## Ba<sub>2</sub>SrZn<sub>3</sub>O<sub>6</sub> (C2, monoclinic)
DFT-PBEsol results
polycrystalline shear modulus in the Voigt-Reuss-Hill approximation: 33.71 GPa
polycrystalline Young's modulus (Hill): 90.34 GPa
highest Gamma-point phonon wavenumber of the calculated cell: 625.2 cm-1
ΔH<sub>mix</sub> relative to BaZnO<sub>2</sub> (P3121) and SrZnO<sub>2</sub> (P3121): 1.481 meV/atom
Poisson's ratio from the Hill-averaged bulk and shear moduli: 0.340
polycrystalline P-wave velocity: 4.946 km/s

## Rb2PdBr2ClI (Amm2)
PET-MAD-S 1.6+D3(BJ) (machine-learned potential) results
polycrystalline shear modulus in the Voigt-Reuss-Hill approximation: 8.54 GPa
polycrystalline Young's modulus (Hill): 21.01 GPa
highest Gamma-point phonon wavenumber of the calculated cell: 268.9 cm-1
ΔH<sub>mix</sub> relative to Rb<sub>2</sub>PdCl<sub>3</sub>I (Amm2) and Rb<sub>2</sub>PdBr<sub>3</sub>I (Amm2): 2.927 meV/atom
Poisson's ratio from the Hill-averaged bulk and shear moduli: 0.230
polycrystalline P-wave velocity: 2.498 km/s

## BaMgZnGa<sub>2</sub> (I-4m2, tetragonal)
MACE-MPA-0 (machine-learned potential) results
polycrystalline shear modulus in the Voigt-Reuss-Hill approximation: 22.19 GPa
polycrystalline Young's modulus (Hill): 55.34 GPa
elastic stiffness constant C<sub>11</sub>: 64.88 GPa
elastic stiffness constant C<sub>12</sub>: 17.30 GPa
elastic stiffness constant C<sub>13</sub>: 28.55 GPa
elastic stiffness constant C<sub>33</sub>: 49.63 GPa

## ZrTaNi<sub>4</sub> (F-43m, cubic)
EAM (force field) results
polycrystalline shear modulus in the Voigt-Reuss-Hill approximation: 67.76 GPa
polycrystalline Young's modulus (Hill): 177.7 GPa
elastic stiffness constant C<sub>11</sub>: 228.2 GPa
elastic stiffness constant C<sub>12</sub>: 121.7 GPa
elastic stiffness constant C<sub>44</sub>: 79.61 GPa
highest Gamma-point phonon wavenumber of the calculated cell: 397.2 cm-1

## Cd5HgS3TeSe2 (Cm)
PET-OMAD-S (machine-learned potential) results
polycrystalline shear modulus in the Voigt-Reuss-Hill approximation: 14.98 GPa
polycrystalline Young's modulus (Hill): 41.04 GPa
highest Gamma-point phonon wavenumber of the calculated cell: 276.1 cm-1
ΔH<sub>mix</sub> relative to Cd<sub>5</sub>HgS<sub>3</sub>Te<sub>3</sub> (Cm) and Cd<sub>5</sub>HgS<sub>3</sub>Se<sub>3</sub> (Cm): 8.427 meV/atom
Poisson's ratio from the Hill-averaged bulk and shear moduli: 0.370
polycrystalline P-wave velocity: 3.544 km/s

## Ta2V2Si4As3P (I4mm)
SevenNet-0 (machine-learned potential) results
polycrystalline shear modulus in the Voigt-Reuss-Hill approximation: 40.96 GPa
polycrystalline Young's modulus (Hill): 112.0 GPa
highest Gamma-point phonon wavenumber of the calculated cell: 409.9 cm-1
ΔH<sub>mix</sub> relative to TaVSi<sub>2</sub>As<sub>2</sub> (P4mm) and TaVSi<sub>2</sub>P<sub>2</sub> (P4mm): 30.78 meV/atom
Poisson's ratio from the Hill-averaged bulk and shear moduli: 0.366
polycrystalline P-wave velocity: 5.059 km/s

## SnO<sub>2</sub> (Fd-3m, cubic)
DFT-r2SCAN results
polycrystalline shear modulus in the Voigt-Reuss-Hill approximation: 59.24 GPa
polycrystalline Young's modulus (Hill): 147.5 GPa
elastic stiffness constant C<sub>11</sub>: 149.5 GPa
elastic stiffness constant C<sub>12</sub>: 69.74 GPa
elastic stiffness constant C<sub>44</sub>: 77.24 GPa
Poisson's ratio from the Hill-averaged bulk and shear moduli: 0.245
measured: SnO2 (P42/mnm): shear modulus = 101.8 GPa (single crystal, average of measured elastic constants), Young's modulus = 262 GPa (single crystal, Voigt-Reuss-Hill average of ultrasonic elastic constants), Poisson's ratio = 0.29 (single crystal, Voigt-Reuss-Hill average of ultrasonic elastic constants)

## Mg<sub>2</sub>La<sub>2</sub>BiSbO (Cmcm, orthorhombic)
MACE-MPA-0 (machine-learned potential) results
polycrystalline shear modulus in the Voigt-Reuss-Hill approximation: 27.58 GPa
polycrystalline Young's modulus (Hill): 71.17 GPa
highest Gamma-point phonon wavenumber of the calculated cell: 270.2 cm-1
ΔH<sub>mix</sub> relative to Mg<sub>2</sub>La<sub>2</sub>Sb<sub>2</sub>O (I4/mmm) and Mg<sub>2</sub>La<sub>2</sub>Bi<sub>2</sub>O (I4/mmm): 6.756 meV/atom
Poisson's ratio from the Hill-averaged bulk and shear moduli: 0.290
polycrystalline P-wave velocity: 3.774 km/s

## IrPd<sub>2</sub>Sn<sub>4</sub> (R-3m, rhombohedral)
PET-OMat-S (machine-learned potential) results
polycrystalline shear modulus in the Voigt-Reuss-Hill approximation: 29.56 GPa
polycrystalline Young's modulus (Hill): 80.16 GPa
elastic stiffness constant C<sub>11</sub>: 127.2 GPa
elastic stiffness constant C<sub>12</sub>: 92.86 GPa
elastic stiffness constant C<sub>13</sub>: 62.19 GPa
elastic stiffness constant C<sub>33</sub>: 145.5 GPa

## Cd2SnBr6 (C2/m)
PET-MAD-S 1.6+D3(BJ) (machine-learned potential) results
polycrystalline shear modulus in the Voigt-Reuss-Hill approximation: 9.04 GPa
polycrystalline Young's modulus (Hill): 23.26 GPa
Poisson's ratio from the Hill-averaged bulk and shear moduli: 0.287

## Ca<sub>2</sub>LaInSeS<sub>3</sub> (Pm, monoclinic)
DFT-PBEsol results
polycrystalline shear modulus in the Voigt-Reuss-Hill approximation: 23.89 GPa
polycrystalline Young's modulus (Hill): 61.93 GPa
highest Gamma-point phonon wavenumber of the calculated cell: 244.3 cm-1
ΔH<sub>mix</sub> relative to Ca<sub>2</sub>LaInSe<sub>4</sub> (P2/m) and Ca<sub>2</sub>LaInS<sub>4</sub> (P2/m): 0.330 meV/atom
Poisson's ratio from the Hill-averaged bulk and shear moduli: 0.296
polycrystalline P-wave velocity: 4.433 km/s

## Al6AsN5 (P31m)
DFT-PBEsol results
polycrystalline shear modulus in the Voigt-Reuss-Hill approximation: 93.42 GPa
polycrystalline Young's modulus (Hill): 236.2 GPa
highest Gamma-point phonon wavenumber of the calculated cell: 715.4 cm-1
median photon energy hν for optical transitions: 6.681 eV
ΔH<sub>mix</sub> relative to AlN (P63mc) and AlAs (P63mc): 155.1 meV/atom
Poisson's ratio from the Hill-averaged bulk and shear moduli: 0.264

## IrRhZnSn (F-43m, cubic)
MACE-MPA-0 (machine-learned potential) results
polycrystalline shear modulus in the Voigt-Reuss-Hill approximation: 40.65 GPa
polycrystalline Young's modulus (Hill): 113.5 GPa
elastic stiffness constant C<sub>11</sub>: 196.2 GPa
elastic stiffness constant C<sub>12</sub>: 173.4 GPa
elastic stiffness constant C<sub>44</sub>: 87.96 GPa
Poisson's ratio from the Hill-averaged bulk and shear moduli: 0.396

## Ca<sub>2</sub>ScMoO<sub>6</sub> (C2/m, monoclinic)
MACE-MPA-0 (machine-learned potential) results
polycrystalline shear modulus in the Voigt-Reuss-Hill approximation: 70.29 GPa
polycrystalline Young's modulus (Hill): 182.1 GPa
Poisson's ratio from the Hill-averaged bulk and shear moduli: 0.295

## Mg4Rh8AlSi3 (Pm-3m)
MACE-MPA-0 (machine-learned potential) results
polycrystalline shear modulus in the Voigt-Reuss-Hill approximation: 83.96 GPa
polycrystalline Young's modulus (Hill): 217.7 GPa
highest Gamma-point phonon wavenumber of the calculated cell: 369.6 cm-1
ΔH<sub>mix</sub> relative to MgRh<sub>2</sub>Si (Fm-3m) and MgRh<sub>2</sub>Al (Fm-3m): -10.22 meV/atom
Poisson's ratio from the Hill-averaged bulk and shear moduli: 0.297
polycrystalline P-wave velocity: 6.100 km/s

## Mg<sub>2</sub>PbS<sub>3</sub> (P-3m1, trigonal)
PET-OMat-S (machine-learned potential) results
polycrystalline shear modulus in the Voigt-Reuss-Hill approximation: 40.11 GPa
polycrystalline Young's modulus (Hill): 99.83 GPa
elastic stiffness constant C<sub>11</sub>: 111.5 GPa
elastic stiffness constant C<sub>12</sub>: 39.23 GPa
elastic stiffness constant C<sub>13</sub>: 39.44 GPa
elastic stiffness constant C<sub>33</sub>: 128.1 GPa